DFT results

With r²SCAN+D3(BJ), we obtain for HfZrPtS₆ (P3m1, #156) a cell parameter a of 3.608 Å, a unit cell dimension c of 16.91 Å, a ρ of 5.722 g/cm^3, a nearest-neighbor distance averaged over all atoms of 2.495 Å, a minimum first-shell distance around Hf of 2.535 Å and a longest Hf bond length in the first coordination shell of 2.536 Å.
With DFT (r2SCAN), we obtain for CsBeBrCl2 (Cc) a cell parameter a of 7.424 Å, a b of 14.16 Å, a unit cell dimension c of 5.974 Å, a ρ of 3.096 g/cm^3, a nearest-neighbor distance averaged over all atoms of 2.346 Å and an angle β between the conventional lattice vectors a and c of 90.12 degrees.
Calculations on Ba₂AgSbO₆ (I4/m, #87) with hybrid DFT (HSE06) yield a cell parameter a of 5.584 Å, a unit cell dimension c of 9.305 Å, a ρ of 6.870 g/cm^3 and a nearest-neighbor distance averaged over all atoms of 2.141 Å.
With DFT-PBEsol, we obtain for InSbTe₂ (C2/m, #12) a cell parameter a of 7.668 Å, a b of 4.429 Å, a unit cell dimension c of 7.673 Å, a ρ of 6.649 g/cm^3, a nearest-neighbor distance averaged over all atoms of 3.113 Å and an average distance from Sb to its 6 nearest neighbors of 3.095 Å.
With DFT (r2SCAN), we obtain for Al₃B₂As₅ (I4̄m2, #119) a cell parameter a of 3.727 Å, a unit cell dimension c of 27.32 Å, a ρ of 4.176 g/cm^3 and a nearest-neighbor distance averaged over all atoms of 2.291 Å.
Calculations on alpha-AgGaO₂ ((0001) biaxial strain, ε = -3%) with DFT (r2SCAN) yield a cell parameter a of 2.902 Å, a unit cell dimension c of 18.83 Å, a ρ of 7.604 g/cm^3, a nearest-neighbor distance averaged over all atoms of 2.003 Å, a minimum first-shell distance around Ga of 1.970 Å and a longest Ga bond length in the first coordination shell of 1.970 Å. Experiment gives unstrained AgGaO2 (3-layer polytype, R-3m) a = 2.989, c = 18.523 Å (powder XRD).
Calculations on Sc₃NiZn₂ (P4/mmm, #123) with DFT (r2SCAN) yield a cell parameter a of 3.251 Å, a unit cell dimension c of 9.911 Å, a ρ of 5.142 g/cm^3 and a nearest-neighbor distance averaged over all atoms of 2.809 Å.
With DFT-PBEsol, we obtain for InGaAl₂N₄ (P4̄2m, #111) a cell parameter a of 4.562 Å, a unit cell dimension c of 4.546 Å, a ρ of 5.170 g/cm^3 and a nearest-neighbor distance averaged over all atoms of 1.945 Å.
Calculations on SrB2PtO6 (R-3) (at 6 GPa) with DFT (r2SCAN) yield a cell parameter a of 4.827 Å, a unit cell dimension c of 16.39 Å, a ρ of 6.030 g/cm^3, a nearest-neighbor distance averaged over all atoms of 1.540 Å, a minimum first-shell distance around Sr of 2.453 Å and a longest Sr bond length in the first coordination shell of 2.453 Å.
Calculations on Pt2Mo-type VNi2 (Immm) (-0.8% biaxial strain in the (001) plane) with DFT (r2SCAN) yield a cell parameter a of 2.483 Å, a b of 3.503 Å, a unit cell dimension c of 7.581 Å, a ρ of 8.480 g/cm^3, a nearest-neighbor distance averaged over all atoms of 2.482 Å and a minimum first-shell distance around Ni of 2.482 Å. In experiments on VNi2 (Immm), a = 2.559, b = 3.549, c = 7.641 Å (diffraction, on the paper's own axes).
With DFT-PBEsol, we obtain for MnTe (Cmc21) a cell parameter a of 4.378 Å, a b of 7.371 Å, a unit cell dimension c of 7.186 Å, a ρ of 5.228 g/cm^3, a nearest-neighbor distance averaged over all atoms of 2.653 Å and a minimum first-shell distance around Te of 2.653 Å. Measurements on MnTe (hexagonal, P63/mmc) find a density of 6 g/cm³ (298 K).
With DFT (r2SCAN), we obtain for CsLiTeCl6 (P312) a cell parameter a of 6.654 Å, a unit cell dimension c of 7.885 Å, a ρ of 2.637 g/cm^3, a nearest-neighbor distance averaged over all atoms of 2.665 Å, a minimum first-shell distance around Cs of 3.483 Å and a longest Cs bond length in the first coordination shell of 3.483 Å.
Calculations on TaMo2 (P4/nmm) with DFT (r2SCAN) yield a cell parameter a of 3.187 Å, a unit cell dimension c of 9.665 Å, a ρ of 12.62 g/cm^3 and a nearest-neighbor distance averaged over all atoms of 2.744 Å.
Calculations on Rh2Cu3 (R-3m) (+0.5% biaxial strain in the (0001) plane) with DFT (r2SCAN) yield a cell parameter a of 2.643 Å, a unit cell dimension c of 31.34 Å, a ρ of 10.41 g/cm^3, a nearest-neighbor distance averaged over all atoms of 2.556 Å, a minimum first-shell distance around Rh of 2.625 Å and a longest Rh bond length in the first coordination shell of 2.671 Å.
Calculations on zinc-blende BeSe (F4̄3m, #216) with DFT (r2SCAN) yield a cell parameter a of 5.167 Å, a ρ of 4.236 g/cm^3, a nearest-neighbor distance averaged over all atoms of 2.237 Å and an average distance from Be to its 4 nearest neighbors of 2.237 Å. Measurements on BeSe (F-43m) find a = 5.13 Å (sphalerite) and a density of 4.315 g/cm³ (sphalerite).
With DFT (r2SCAN), we obtain for AgHg2InS4 (I-42m) a cell parameter a of 5.910 Å, a unit cell dimension c of 11.60 Å, a ρ of 6.166 g/cm^3, a nearest-neighbor distance averaged over all atoms of 2.513 Å, a minimum first-shell distance around In of 2.483 Å and a longest In bond length in the first coordination shell of 2.483 Å.
Calculations on Hg3NI3 (Pm) with hybrid DFT (HSE06) yield a cell parameter a of 7.297 Å, a b of 4.150 Å, a unit cell dimension c of 7.390 Å, a ρ of 7.399 g/cm^3, a nearest-neighbor distance averaged over all atoms of 2.454 Å and an angle β between the conventional lattice vectors a and c of 92.02 degrees.
With DFT (r2SCAN), we obtain for GaSe2 (P1) a cell parameter a of 3.883 Å, a unit cell dimension c of 7.100 Å, a ρ of 4.827 g/cm^3, a nearest-neighbor distance averaged over all atoms of 2.380 Å and an average distance from Se to its 2 nearest neighbors of 2.413 Å.
With DFT (r2SCAN), we obtain for HfMo₂Si₆ (C222, #21) a cell parameter a of 4.799 Å, a b of 8.152 Å, a unit cell dimension c of 6.514 Å, a ρ of 7.024 g/cm^3 and a nearest-neighbor distance averaged over all atoms of 2.549 Å.
With DFT (r2SCAN), we obtain for CaBi2O4 (C2/m) a cell parameter a of 11.24 Å, a b of 3.519 Å, a unit cell dimension c of 6.652 Å, a ρ of 7.148 g/cm^3, a nearest-neighbor distance averaged over all atoms of 2.187 Å and an angle β between the conventional lattice vectors a and c of 112.8 degrees.
With DFT (r2SCAN), we obtain for TiNbW2N4 (Pmm2) a cell parameter a of 2.832 Å, a b of 2.889 Å, a unit cell dimension c of 9.977 Å, a ρ of 11.48 g/cm^3 and a nearest-neighbor distance averaged over all atoms of 2.160 Å.
With DFT-PBEsol, we obtain for RbLi₂Sb (R3̄m, #166) a cell parameter a of 4.753 Å, a unit cell dimension c of 17.93 Å, a ρ of 3.141 g/cm^3 and a nearest-neighbor distance averaged over all atoms of 2.910 Å.
Calculations on Cu₂HgGeTe₂SSe (Cm, #8) with DFT (r2SCAN) yield a cell parameter a of 8.378 Å, a b of 8.433 Å, a unit cell dimension c of 7.031 Å, a ρ of 6.357 g/cm^3, a nearest-neighbor distance averaged over all atoms of 2.430 Å and an angle β between the conventional lattice vectors a and c of 126.3 degrees.
With r²SCAN+rVV10, we obtain for Pb₂SnBr₆ (R3̄m, #166) a cell parameter a of 4.374 Å, a unit cell dimension c of 56.47 Å, a ρ of 5.390 g/cm^3, a nearest-neighbor distance averaged over all atoms of 3.026 Å, a minimum first-shell distance around Br of 3.002 Å and a longest Br bond length in the first coordination shell of 3.039 Å.
Calculations on Ti₃NbIn₂ (P4/mmm, #123) (external pressure of 10 GPa) with DFT (r2SCAN) yield a cell parameter a of 3.243 Å, a unit cell dimension c of 9.813 Å, a ρ of 7.500 g/cm^3, a nearest-neighbor distance averaged over all atoms of 2.793 Å and a ⟨d_NN⟩ (Nb site, 8-fold coordination) of 2.723 Å.
Calculations on MgZn₂O₃ (P3m1, #156) with DFT (r2SCAN) yield a cell parameter a of 3.227 Å, a unit cell dimension c of 7.875 Å, a ρ of 4.747 g/cm^3, a nearest-neighbor distance averaged over all atoms of 1.969 Å, a minimum first-shell distance around Zn of 1.972 Å and a longest Zn bond length in the first coordination shell of 1.983 Å.
With DFT (r2SCAN), we obtain for CsRbMg₂P₂ (P4mm, #99) a cell parameter a of 4.505 Å, a unit cell dimension c of 8.305 Å, a ρ of 3.241 g/cm^3, a nearest-neighbor distance averaged over all atoms of 2.942 Å and an average distance from Mg to its 4 nearest neighbors of 2.640 Å.
With DFT-PBEsol, we obtain for V₂O₅ (Cc, #9) a cell parameter a of 7.405 Å, a b of 7.485 Å, a unit cell dimension c of 8.961 Å, a ρ of 2.433 g/cm^3, a nearest-neighbor distance averaged over all atoms of 1.663 Å and an angle β between the conventional lattice vectors a and c of 91.18 degrees. As measured, V2O5 (orthorhombic, Pmmn) has a density of 3.35 g/cm³.
Calculations on Ge2C (I-4m2) with DFT (r2SCAN) yield a cell parameter a of 3.479 Å, a unit cell dimension c of 14.93 Å, a ρ of 5.782 g/cm^3, a nearest-neighbor distance averaged over all atoms of 2.097 Å and an average distance from Ge to its 2 nearest neighbors of 2.124 Å.
Calculations on Pb₃SnSe₄ (R3̄m, #166) with DFT (r2SCAN) yield a cell parameter a of 4.340 Å, a unit cell dimension c of 42.56 Å, a ρ of 7.579 g/cm^3 and a nearest-neighbor distance averaged over all atoms of 3.061 Å.
Calculations on MgAgZn (P6̄m2, #187) with DFT (r2SCAN) yield a cell parameter a of 4.498 Å, a unit cell dimension c of 2.969 Å, a ρ of 6.308 g/cm^3 and a nearest-neighbor distance averaged over all atoms of 2.721 Å.
Calculations on WSe₃ (Pm3̄m, #221) with DFT (r2SCAN) yield a cell parameter a of 4.915 Å, a ρ of 5.883 g/cm^3, a nearest-neighbor distance averaged over all atoms of 2.458 Å and an average distance from Se to its 2 nearest neighbors of 2.458 Å.